Simulation summary

As4S3Te3 (Cm, monoclinic) by PET-OMat-S+D3(BJ) (machine-learned potential) => formation energy from the elements -0.1 eV atom⁻¹
WGaP (C2, monoclinic) by r2SCAN => formation energy from the elements 0.0 eV atom⁻¹
Be2Hf (P6/mmm, hexagonal), +0.75% strain applied along the [11-20] axis by LDA => density of states within about 0.2 eV of the Fermi energy 0.561 states/eV per atom, average Fermi velocity 4.704 10⁵ m/s
Ta5MoSi8 (Amm2, orthorhombic) by r2SCAN => density of states within about 0.4 eV of the Fermi energy 0.384 states/eV per atom
Sn6H16O4P2 (P-1, triclinic) by rVV10 => wavenumber of the lowest-lying optical phonon at the Brillouin zone centre (negative if imaginary) 25.81 cm^-1
HfZrSeS5 (Pm, monoclinic) by rev-vdW-DF2 => electron effective mass 0.37 m0
C10H11NTe (P-1), at 4 GPa by rVV10 => volume 9 A^3/atom [observed: C10H11NTe (P-1) at ambient pressure: volume = 11.24 Å³/atom (294 K, diffraction)]
RuPtP (F-43m) by PET-OMat-S (machine-learned potential) => volume 15 A^3/atom
NbZr5N5 (C2/m, monoclinic) by PET-OMAD-S (machine-learned potential) => wavenumber of the lowest-lying optical phonon at the Brillouin zone centre (negative if imaginary) 123.1 cm^-1
In4AlAs5 (Cm, monoclinic), biaxially strained by -1.5% in the (100) plane by PBEsol => volume 27 A^3/atom
BiAlO3 (Pcca) by HSE06 => computed E_gap 3.5 eV
AlInTeS5 (P1, triclinic) by MS1 (remark: doubtful: it includes the strain energy of another functional's geometry) => formation energy from the elements -0.5 eV atom⁻¹
Zn2ScPN4 (I-4) by optB88-vdW => hole effective mass (harmonic mean over directions) 1.399 m0
Mg4NiPtS8 (C2/m, monoclinic) by SCAN+rVV10 (remark: doubtful: the average over energy may be far from the value at the Fermi level itself, and can even change the other way) => density of states within about 0.4 eV of the Fermi energy 0.317 states/eV per atom
CePt4In (F-43m), -2% biaxial strain in the (001) plane by HSE06 => computed E_gap 0.0 eV [observed: unstrained CePt4In (cubic, F-43m): band gap = 0 eV (a metal, no gap)]
CaPd2SiP (I4mm), +1% uniaxial strain along [100] by PBEsol => volume 17 A^3/atom